We ran r2SCAN meta-GGA on Ru2Nb2CN3 (space group #139) (10 GPa) and found that its volume per atom is 10 Å³ per atom. When CdGeO2 (space group #62) is calculated with r2SCAN+rVV10, the calculated lowest direct band-gap energy E_dir is 2.364 eV. We ran LAK on Zr4Fe6AlSb (space group P-3m1) (spins alternating (0001) planes) (remark: doubtful: it includes the strain energy of another functional's geometry) and found that its energy relative to the ferromagnetically initialized state is -6.88 meV per Fe atom. We ran HSEsol on GeSc4Te7 (space group #164) (-1.6% biaxial strain parallel to (0001)) and found that its calculated band-gap energy is 1.0 eV. We ran DFT (PBE) on Ru4Mo3 (space group #166) (cell parameters taken from Ru4Co3) and found that its electronic density of states near the Fermi level (within about 0.2 eV) is 1.009 states/eV per atom. We ran HSE06@PBE on edgarbaileyite (Hg6Si2O7) and found that its calculated lowest direct band-gap energy E_dir is 2.546 eV. When AlCo (space group #221) (cell parameters taken from TiCo) is calculated with PET-OMat-S (machine-learned potential), the bulk modulus B is 98 GPa. Experimentally, unstrained AlCo (Pm-3m) has a bulk modulus of 162 GPa. When Cd5MgS3Se3 (space group #156) is calculated with r2SCAN meta-GGA, the elastic stiffness coefficient c13 is 38.78 GPa, the elastic stiffness coefficient c33 is 88.40 GPa, the elastic stiffness coefficient c44 is 14.14 GPa, the ν_H is 0.364, the longitudinal wave speed c_L in a polycrystal is 4.021 km/s and the polycrystalline transverse sound velocity is 1.858 km/s. When TiSiO4 (titanium orthosilicate) (space group #65) (-0.75% biaxial strain parallel to (010)) is calculated with DFT (PBE), the lowest ω_opt(Γ) (< 0 if imaginary) is 105.6 1/cm. When ordered Cd0.5Zn0.5Se (space group #156) (6 GPa) is calculated with GW (G₀W₀@PBE), the calculated band-gap energy is 1.9 eV. As measured, Cd0.5Zn0.5Se (alloy, F-43m) at ambient pressure has a band gap of 2.1 eV (experimental value quoted from Adachi's 2009 compilation). When hexagonal Mn5Si3 is calculated with DFT (PBE), the net spin moment is 1.4 μB/atom. We ran MACE-MPA-0 (machine-learned potential) on Li2Fe2PAs (space group P4mm) (+2% biaxial strain in the (110) plane) and found that its volume per atom is 14 Å³ per atom. When Sn2NF4Cl (space group Pmmm) is calculated with r2SCAN meta-GGA, the electronic density of states near the Fermi level (within about 0.2 eV) is 0.579 states/eV per atom. We ran MACE-MPA-0 (machine-learned potential) on PdCoNi (space group #187) and found that its lowest ω_opt(Γ) (< 0 if imaginary) is 69.73 1/cm. When BN (boron nitride) (space group #187) is calculated with non-SCC DFTB+LJ (tight binding) (remark: doubtful: it includes the strain energy of another functional's geometry), the relative total energy (P63/mmc phase taken as zero) is 3433 meV/atom. When MnSiN2 (space group Pna21) (+4.5% shear strain between [100] and [001]) is calculated with MACE-MPA-0 (machine-learned potential), the ΔE vs. the undeformed cell is 3.410 meV/atom and the σ_shear is 2.220 GPa. We ran r2SCAN meta-GGA on HfNi2Si2 (space group #139) (+2% biaxial strain parallel to (001)) and found that its calculated band-gap energy is 0.0 eV. We ran DFT (PBEsol) on rhombohedral Ba2BiTaO6 and found that its calculated band-gap energy is 2.4 eV. Experiment gives Ba2BiTaO6 (R-3) a band gap of 3.2 eV (film, 40 nm, optical absorption). When Sn3Ge2Pb (space group #44) is calculated with revTPSS (remark: doubtful: it includes the strain energy of another functional's geometry), the ΔH_f is 0.1 eV per atom. When K3RbSeTe4 (space group #160) is calculated with DFT (PBE), the volume per atom is 43 Å³ per atom. When Cs2PtI6 (space group Fm-3m) is calculated with r2SCAN meta-GGA, the density ρ is 5.244 g/cm3, the mean distance to the closest neighbouring atom is 3.010 Å, the a is 11.57 Å and the ⟨d_NN⟩ (Cs site, 12-fold coordination) is 4.095 Å. In the lab, Cs2PtI6 (Fm-3m) shows a = 11.37 Å (powder). We ran DFT (PBEsol) on VB (vanadium monoboride) (space group #225) and found that its elastic stiffness coefficient c44 is 104.3 GPa, its ν_H is 0.247, its longitudinal wave speed c_L in a polycrystal is 9.153 km/s, its polycrystalline transverse sound velocity is 5.305 km/s and its Debye temperature Θ_D from the average sound velocity is 826.2 K. When ordered WSe0.5Te1.5 (space group #156) (-2.4% biaxial strain parallel to (0001)) is calculated with HSE06@PBE, the calculated lowest direct band-gap energy E_dir is 1.561 eV. When Ge3C (space group #156) is calculated with RPBE+D3, the calculated band-gap energy is 0.0 eV.